DFT results

AlB<sub>3</sub>N<sub>4</sub> (Pm, No. 6), substitutional germanium on the aluminum site, 1/4 substitution / HSE06@PBE / calculated maximum bandgap in the neighbourhood of the Fermi energy: 1.359 eV / calculated occupied-unoccupied gap: 1.078 eV / net spin magnetic moment per cell: 1 Bohr magnetons / maximum local spin moment: 0.155 Bohr magnetons
Cd<sub>2</sub>Zn<sub>2</sub>S<sub>3</sub>Se (Pm, No. 6), substitutional antimony on the sulfur site (site 2 of 3), dopant: Sb, 8.33% / DFT (LDA) / calculated maximum bandgap in the neighbourhood of the Fermi energy: 0.487 eV / calculated occupied-unoccupied gap: 0.000 eV
ScInAlN3 (P3m1) / DFT-HSE06 / calculated maximum bandgap in the neighbourhood of the Fermi energy: 2.901 eV / calculated occupied-unoccupied gap: 2.901 eV
Cd<sub>2</sub>Zn<sub>3</sub>Te<sub>5</sub> (I-4m2, No. 119) / HSE06+D3(BJ) / calculated maximum bandgap in the neighbourhood of the Fermi energy: 1.877 eV / calculated occupied-unoccupied gap: 1.877 eV [measured: Cd0.4Zn0.6Te (alloy, zinc blende, F-43m): optical gap = 1.7 eV (film, direct; thermally evaporated, annealed at 400 C in Ar, UV-VIS-NIR spectroscopy)]
m-ZrO<sub>2</sub> / MS2 / calculated maximum bandgap in the neighbourhood of the Fermi energy: 3.973 eV / calculated occupied-unoccupied gap: 3.973 eV [measured: band gap = 5.5 eV]
K2NaAlF6 (Fm-3m), Ca substituting for Na, 1 in 4 / DFT-r2SCAN / calculated maximum bandgap in the neighbourhood of the Fermi energy: 7.755 eV / calculated occupied-unoccupied gap: 0.000 eV
GeSnO<sub>4</sub> (Cmmm, No. 65), substitutional bismuth on the germanium site, 1/4 substitution / DFT-r2SCAN / calculated maximum bandgap in the neighbourhood of the Fermi energy: 0.812 eV / calculated occupied-unoccupied gap: 0.000 eV
ZrPtS<sub>2</sub>Se<sub>2</sub>, substitutional chlorine on the selenium site (next to 1 Pt and 2 Zr) in a sheet, dopant: Cl, 8.33% / DFT-HSE06 / calculated maximum bandgap in the neighbourhood of the Fermi energy: 0.761 eV / maximum local spin moment: 0.153 Bohr magnetons
Al<sub>3</sub>B<sub>5</sub>N<sub>8</sub> (Cm, No. 8), substitutional sulfur on the nitrogen site (site 4 of 6), 1/16 substitution / DFT-r2SCAN (remark: doubtful) / calculated maximum bandgap in the neighbourhood of the Fermi energy: 0.818 eV
MnAlO<sub>3</sub> (P-1, No. 2), substitutional zinc on the manganese site, 1/6 substitution / r2SCAN+rVV10 / calculated maximum bandgap in the neighbourhood of the Fermi energy: 0.934 eV / calculated occupied-unoccupied gap: 0.503 eV
MgGaAlSe4 (I-4) / DFT-PBEsol / calculated maximum bandgap in the neighbourhood of the Fermi energy: 2.228 eV / calculated occupied-unoccupied gap: 2.228 eV
K2PdC2 (P-3m1) / MS2 / calculated maximum bandgap in the neighbourhood of the Fermi energy: 1.442 eV / calculated occupied-unoccupied gap: 1.442 eV [measured: optical gap = 2.55 eV (at the absorption edge's inflection point, at an unstated temperature, by diffuse reflectance, on a powder)]
MgZnO<sub>2</sub> (P-4m2, No. 115), substitutional gallium on the zinc site, dopant: Ga, 10% / DFT-r2SCAN / calculated maximum bandgap in the neighbourhood of the Fermi energy: 2.378 eV / calculated occupied-unoccupied gap: 0.000 eV [measured: MgZnO2 (alloy, P63mc): band gap = 4.5 eV (film)]
Mg<sub>2</sub>GeHfO<sub>6</sub> (R3, No. 146) / r2SCAN+D3(BJ)-ATM / calculated maximum bandgap in the neighbourhood of the Fermi energy: 4.798 eV / calculated occupied-unoccupied gap: 4.798 eV
In<sub>4</sub>Se<sub>3</sub>S (C2/m, No. 12) / PBEsol+D3 / calculated maximum bandgap in the neighbourhood of the Fermi energy: 0.400 eV / calculated occupied-unoccupied gap: 0.400 eV
Cd<sub>3</sub>Se<sub>2</sub>Te (P3m1, No. 156), neutral tellurium monovacancy (site 2 of 2), 36-atom supercell / HSE06@PBE / calculated maximum bandgap in the neighbourhood of the Fermi energy: 1.103 eV / calculated occupied-unoccupied gap: 1.103 eV
TiSi2O6 (C222) / HSE03 / calculated maximum bandgap in the neighbourhood of the Fermi energy: 5.769 eV / calculated occupied-unoccupied gap: 5.769 eV
Na<sub>3</sub>AsS<sub>4</sub> (I-43m, No. 217), substitutional germanium on the arsenic site, 1/4 substitution / DFT-PBE / calculated maximum bandgap in the neighbourhood of the Fermi energy: 1.380 eV / calculated occupied-unoccupied gap: 0.000 eV
cuprite (Cu<sub>2</sub>O) / MS2 / calculated maximum bandgap in the neighbourhood of the Fermi energy: 0.718 eV / calculated occupied-unoccupied gap: 0.718 eV [measured: band gap = 2.1 eV (298 K)]
Mg2AsCl (P3m1), Se substituting for Cl, under -1.2% of biaxial strain in the (0001) plane (on the ordered crystal's own axes), 25% Se / DFT-r2SCAN / calculated maximum bandgap in the neighbourhood of the Fermi energy: 1.780 eV / calculated occupied-unoccupied gap: 0.000 eV
KInS2 (R-3m) / HSE06@PBE / calculated maximum bandgap in the neighbourhood of the Fermi energy: 2.854 eV / calculated occupied-unoccupied gap: 2.854 eV
GeSi3O8 (Cmmm), neutral O vacancy (site 3 of 3), 24-atom cell / PBE0@PBE / calculated maximum bandgap in the neighbourhood of the Fermi energy: 4.383 eV / calculated occupied-unoccupied gap: 4.383 eV
NaHF2 (R-3m), Li substituting for Na, 1 in 8 / DFT-HSE06 / calculated maximum bandgap in the neighbourhood of the Fermi energy: 9.139 eV / calculated occupied-unoccupied gap: 9.139 eV
NaH (Fm-3m, No. 225), substitutional tin on the sodium site, 1/16 substitution / DFT-PBE / calculated maximum bandgap in the neighbourhood of the Fermi energy: 1.899 eV / calculated occupied-unoccupied gap: 0.000 eV